Computed values

According to r2SCAN meta-GGA, CaMn2Ge2 [I4/mmm] has a cell volume per atom of 18.9 A^3/atom. Measurements on CaMn2Ge2 (I4/mmm) find a volume of 18.92 Å³/atom (diffraction).